Calculated properties

| Crystal | Symmetry | Case | Method | Remark | Calculated VBM–CBM gap [eV] | experiment |
|---|---|---|---|---|---|---|
| CsAg5Te3 | P42/mnm | - | HSE06, corrected for spin-orbit coupling | - | 0.6 | - |
| Cs2AgBiCl6 double perovskite | Fm-3m | - | DFT-HSE06 | - | 2.9 | band gap = 2.77 eV (double perovskite) |
| MgFe2O4 | Imma | - | PBE0 | - | 3.5 | - |
| Ag3VO4 | C2/c | on the r2SCAN structure | B3LYP | - | 2.5 | - |
| Na5Al3F14 | P4/mnc | - | r2SCANh | - | 8.9 | - |
| green phase BaDy2CuO5 | - | - | r2SCANh | 4f levels left out | 3.0 | - |
| K3B6O10Cl | R3m | with r2SCAN cell and atomic positions | r2SCANh | - | 6.9 | - |
| anti-CdCl2-type Y2C | - | - | DFT-PBE | - | 0.0 | band gap = 0 eV (metallic, no gap) |
| ZnB12O14(OH)10 | P21/c | geometry: r2SCAN-rVV10 | CAM-B3LYP | - | 11.1 | - |
| monoclinic NaSbS2 | - | with r2SCAN cell and atomic positions | DD-r2SCANH with spin-orbit coupling | - | 1.8 | optical gap = 1.73 eV (at room temperature, by diffuse reflectance, on a powder) |
| Tl4Nb2S11 | P-1 | geometry: r2SCAN-rVV10 | mBJ | - | 1.4 | - |
| rhombohedral Sb2Te3 | - | geometry: r2SCAN-rVV10 | DFT-HSE06 | - | 0.4 | band gap = 0.3 eV (tetradymite, 298 K) |
| Na2Ti6O13 | C2/m | with r2SCAN cell and atomic positions | CAM-B3LYP | - | 7.8 | band gap = 3.5 eV (powder) |
| SrSn2Se4 | Fdd2 | - | DFT-PBE | - | 1.0 | - |
| Li2ZnGe | F-43m | with r2SCAN cell and atomic positions | G0W0 from r2SCAN | - | 0.4 | - |
| orthorhombic perovskite LaGaO3 | - | - | BEEF-vdW | - | 3.3 | band gap = 4.4 eV |
| PdSe | P42/mbc | - | DFT-PBEsol | - | 0.1 | PdSe (B34, P42/m): band gap = 0.2 eV (polycrystal, thermal gap, n-type) |
| InAs | - | geometry: r2SCAN-rVV10 | QSGW | - | 0.5 | band gap = 0.36 eV (zinc blende) |
| CsDyCdSe3 | Cmcm | geometry: r2SCAN-rVV10 | HLE17 | 4f levels left out | 2.9 | band gap = 2.57 eV (single crystal, (010) face) |
| Sn2P2Se6 | P21/c | - | MS2 | - | 1.5 | band gap = 1.73 eV (single crystal) |
| Ruddlesden-Popper Sr2TiO4 | I4/mmm | - | DFT-PBEsol | - | 2.0 | band gap = 3.46 eV (K2MgF4-type layered perovskite, powder, diffuse reflectance spectroscopy) |
| BaCuTeF | P4/nmm | - | HSE06+D3 | - | 1.9 | band gap = 2.3 eV (298 K, bulk sample) |
| KBaB5O9 | P21/c | on the r2SCAN structure | HSE06 with spin-orbit coupling | - | 6.8 | - |
| SrHI3O9 | P21/c | on the r2SCAN structure | r2SCAN0 | - | 5.6 | - |
| CdI2-type GeI2 | - | geometry: r2SCAN-rVV10 | B3LYP | it relaxed far from the starting structure | 3.1 | band gap = 2.59 eV (optical measurement) |
| wurtzite ZnS | P63mc | on the r2SCAN structure | DD-RSH-CAM with spin-orbit coupling | - | 4.1 | band gap = 3.91 eV (2H, 2 K, gap at Gamma) |
| LiAlO2 | P41212 | - | B3LYP | - | 6.9 | - |
| Dy2S3 | Pnma | on the r2SCAN structure | TASK | 4f levels left out | 1.6 | band gap = 1.77 eV (orthorhombic) |
| Tl6SeI4 | P4/mnc | geometry: r2SCAN-rVV10 | TASK | - | 2.8 | band gap = 1.86 eV (tetragonal, direct) |
| LiMgVO4 | Cmcm | - | r2SCAN0 | - | 6.3 | band gap = 3.43 eV (powder, UV-Vis diffuse reflectance) |
| CsSnI3 | Pnma | geometry: r2SCAN-rVV10 | PBE0 | it relaxed far from the starting structure | 1.6 | - |
| Tl3CuNb2Se12 | P21/c | - | vdW-DF-cx | - | 0.9 | - |